DFT results

crystal  space group  system  observed  theory  result
Ag2PbGeSe4  Ama2  -  -  HSE06@PBE  calculated band gap 1.67 eV
SrCaO2  R-3m  at p = 4 GPa  -  HSE06@PBE  calculated smallest direct gap 5.431 eV
Ba3Al2Sn2  Immm  -  volume 35.41 Å³/atom (diffraction)  PBEsol  volume 34.6 Å³ per atom
GeSb2SeTe3  -  ultrathin sheet, uniaxial ΔL/L0 = +1.2% along the in-plane direction orthogonal to a shortest lattice vector  -  MACE-MPA-0 (machine-learned potential)  energy relative to the unstrained cell 0.521 meV/atom; uniaxial stress, positive in tension 0.626 N/m